When a sheet of Sc4O3Se3 is calculated with DFT-PBE, the ⟨dNN⟩ is 2.249 Å, the thickness between the outermost atoms is 6.107 Å, the cell length a is 3.486 Å, the b-axis lattice constant is 6.248 Å and the average distance from the O site to the atoms in its nearest-neighbour shell is 2.262 Å. When GaAl3B2As6 in Cm (-1% biaxial strain in the (001) plane) is calculated with PET-OMat-S (machine-learned potential), the atomic volume is 20 Å^3/atom. When GaAlAsP in Pm (-4.5% uniaxial strain along [010]) is calculated with PET-MAD-S 1.6 (machine-learned potential), the energy difference ΔE with respect to the unstrained lattice is 16.82 meV atom⁻¹ and the longitudinal stress in uniaxial tension (+) or compression (−) is -5.731 GPa. We ran PET-MAD-S 1.6 (machine-learned potential) on Sn3S2Se in P-3m1 (-0.5% uniaxial strain along [11-20]) and found that its atomic volume is 26 Å^3/atom. We ran Stillinger-Weber (force field) on Cd3ZnSe4 in P3m1 (-1.5% biaxial strain in the (0001) plane) and found that its atomic volume is 26 Å^3/atom. When Ba2ZrTiO6 in P4/mmm (+3% biaxial strain in the (001) plane, other dimensions held) is calculated with DFT-PBEsol (remark: doubtful), the hole effective mass (harmonic mean over directions) is 1.248 m0 and the energy difference ΔE with respect to the unstrained lattice is 27.59 meV atom⁻¹. We ran spline MEAM (force field) on α-Ti in P63/mmc and found that its atomic volume is 17 Å^3/atom. As measured, Ti (P63/mmc) has a volume of 17.66 Å³/atom (diffraction). When TaMnGa2 in Cmmm is calculated with DFT-r2SCAN (remark: doubtful: it includes the strain energy of another functional's geometry), the ΔEf is -0.2 eV/atom. We ran DFT (LDA) on CoNi2Cu in P4mm (-2% biaxial strain in the (001) plane) and found that its mean density of states in a window of roughly ±0.2 eV centred on EF is 1.161 states/eV per atom, its average band velocity magnitude at EF is 2.507 10⁵ m/s, its spin polarisation in the vicinity of the Fermi level is -61.32 % and its max. atomic spin moment ms is 1.622 μ_B. When YInN2 in P4/mmm (-2% uniaxial strain along [110]) is calculated with DFT-PBE, the average Poisson strain is 0.545 %. When WGeSi in Cm (+3% uniaxial strain along [010]) is calculated with DFT (LDA), the cell length a is 12.09 Å, the b-axis lattice constant is 4.715 Å, the length of lattice vector c is 4.563 Å, the theoretical density is 11.10 g cm⁻³, the ⟨dNN⟩ is 2.584 Å and the shortest W–neighbor distance in the first coordination shell is 2.544 Å. When a sheet of GeBiSbTe4 (+1% biaxial strain in its plane) is calculated with DFT-PBEsol, the electron band mass is 0.09 m0. We ran DFT-r2SCAN on HfSi2C3 in I-4m2 and found that its atomic volume is 12 Å^3/atom. When KNa2AuO2 in Imm2 is calculated with DFT-PBE, the atomic volume is 21 Å^3/atom. When KNa2AuO2 (Pnnm) is measured, the volume is 18.71 Å³/atom (diffraction). We ran DFT-r2SCAN on marcasite-type RuAs2 in Pnnm (-1.5% uniaxial strain along [010]) and found that its atomic volume is 17 Å^3/atom. As measured, unstrained RuAs2 (Pnnm) has a volume of 16.61 Å³/atom (diffraction). When SbGaSe2Te in R3m is calculated with PBE+D3(BJ), the cell length a is 3.934 Å, the length of lattice vector c is 28.16 Å, the theoretical density is 6.296 g cm⁻³ and the ⟨dNN⟩ is 2.760 Å.